Computed values

α-aluminium trifluoride (space group R-3c), -3% (0001) biaxial strain
functional: BLYP
mean atomic volume: 11.6 Å³/atom
measured: unstrained AlF3 (R-3c): volume = 10.90 Å³/atom (diffraction)

rhombohedral HgSrO2 (space group R-3m), +1.5% (0001) biaxial strain
functional: DFT (LDA)
mean atomic volume: 19.1 Å³/atom
measured: unstrained HgSrO2 (P3221): volume = 20.14 Å³/atom (diffraction)

tetragonal titanium(II) hydride
functional: DFT-r2SCAN
mean atomic volume: 7.1 Å³/atom
measured: volume = 7.25 Å³/atom (diffraction)

rhombohedral ordered Mg0.5Zn0.5Se (space group R-3m), -1% (0001) biaxial strain
functional: DFT-PBE
mean atomic volume: 19.9 Å³/atom

rhombohedral ordered Ga0.5Al0.5N (space group R3m), at 3 gigapascals
functional: PET-MAD-S 1.6 (machine-learned potential)
mean atomic volume: 10.7 Å³/atom

2H-elemental silicon, +1.5% strain applied along the [11-20] axis
functional: MACE-MPA-0 (machine-learned potential)
mean atomic volume: 20.7 Å³/atom
measured: unstrained Si (Fd-3m): volume = 20.02 Å³/atom (298 K, diffraction)

NaCl-type scandium monoselenide
functional: DFT-r2SCAN
mean atomic volume: 20.4 Å³/atom
measured: volume = 20.09 Å³/atom (diffraction)

wurtzite beryllium monoxide (space group P6_3mc)
functional: PET-OMAD-S (machine-learned potential)
mean atomic volume: 6.9 Å³/atom
measured: volume = 6.90 Å³/atom (diffraction)

A15 AlMo3 (space group Pm-3n)
functional: DFT-r2SCAN
mean atomic volume: 15.1 Å³/atom

rhombohedral ordered Ta0.4Nb0.6 (space group R-3m)
functional: DFT-r2SCAN
mean atomic volume: 18.0 Å³/atom

CuAu-I Ga0.5Al0.5As, -3.6% strain applied along the [001] axis
functional: GFN1-xTB (tight binding)
mean atomic volume: 22.6 Å³/atom

antifluorite sodium monoxide, at 5 gigapascals
functional: PBE+D3(BJ)
mean atomic volume: 12.7 Å³/atom
measured: Na2O (Fm-3m) at ambient pressure: volume = 14.25 Å³/atom (diffraction)

MgZn2O3 (space group I4/mmm)
functional: DFT (LDA)
mean atomic volume: 9.3 Å³/atom

θ-CuAl2 (space group I4/mcm), at 3 gigapascals
functional: DFT (LDA)
mean atomic volume: 13.6 Å³/atom
measured: CuAl2 (I4/mcm) at ambient pressure: volume = 14.96 Å³/atom (diffraction)

rock-salt ZnTe (space group Fm-3m)
functional: optB86b-vdW
mean atomic volume: 23.5 Å³/atom
measured: ZnTe (F-43m): volume = 28.22 Å³/atom (diffraction)

CsCl-type RhMg (space group Pm-3m)
functional: DFT-PBE
mean atomic volume: 15.3 Å³/atom
measured: volume = 14.88 Å³/atom (diffraction)

rock-salt CsF (space group Fm-3m)
functional: PET-OMAD-S (machine-learned potential)
mean atomic volume: 26.3 Å³/atom
measured: volume = 27.11 Å³/atom (diffraction)

B1 strontium monoxide
functional: DFT-r2SCAN
mean atomic volume: 17.3 Å³/atom
measured: volume = 14.99 Å³/atom (diffraction)

tetragonal InGa2As2Sb (space group I-4m2)
functional: optB88-vdW
mean atomic volume: 28.2 Å³/atom

hexagonal MgYGe (space group P6_3/mmc)
functional: DFT-PBE
mean atomic volume: 21.8 Å³/atom

cubic LiSr (space group Pm-3m)
functional: PBEsol+D3(BJ)
mean atomic volume: 34.1 Å³/atom

body-centered cubic elemental rubidium
functional: PET-OMAD-S (machine-learned potential)
mean atomic volume: 84.5 Å³/atom
measured: volume = 88.70 Å³/atom (90 K, diffraction)

cubic beryllium telluride (space group F-43m), -2% strain applied along the [111] axis
functional: GFN1-xTB (tight binding)
mean atomic volume: 21.1 Å³/atom

hexagonal molybdenum monophosphide (space group P-6m2), at 6 gigapascals
functional: DFT-PBEsol
mean atomic volume: 13.8 Å³/atom
measured: MoP (P-6m2) at ambient pressure: volume = 14.35 Å³/atom (diffraction)